monoclinic BaSr$_{2}$MoSe$_{6}$ (barium strontium molybdenum selenide) (#3) was studied in r2SCAN, where its average volume per atom equals 30 Å3/atom.

Within r2SCAN+rVV10, tetragonal CoMn$_{2}$S$_{3}$ (cobalt manganese sulfide) (#115) is found to have an average volume per atom of 20 Å3/atom.

tetragonal scheelite BiVO4 (I41/a) was studied in r2SCAN+U+rVV10, where its average volume per atom equals 13 Å3/atom. Experiment gives BiVO4 (Pbcn) a volume of 13.44 Å³/atom (diffraction).

tetragonal ZnTiSb$_{2}$O$_{6}$ (#122) was studied in r2SCAN+rVV10, where its average volume per atom equals 15 Å3/atom.

tetragonal NaSr$_{5}$Ti$_{4}$V$_{2}$N$_{12}$ (#99) was studied in PBEsol, where its average volume per atom equals 14 Å3/atom.

Cs3CaInSn3 (Pnma) was studied in r2SCAN, where its average volume per atom equals 50 Å3/atom.

Within r2SCAN+U, hexagonal Fe$_{2}$MoO$_{6}$ (iron molybdenum oxide) (#194) is found to have an average volume per atom of 14 Å3/atom.

Within r2SCAN, tetragonal Sc$_{2}$TiSi (scandium titanium silicide) (#82) is found to have an average volume per atom of 20 Å3/atom.

Mn2CN (P-6m2) was studied in r2SCAN, where its average volume per atom equals 9 Å3/atom.

monoclinic BaMnCrO$_{6}$ (barium manganese chromium oxide) (#11) was studied in r2SCAN+U, where its average volume per atom equals 14 Å3/atom.

Within r2SCAN, Cs2BeMoO4 (F-43m) is found to have an average volume per atom of 17 Å3/atom.

monoclinic Te$_{2}$S$_{5}$ (#13) was studied in r2SCAN+rVV10, where its average volume per atom equals 28 Å3/atom.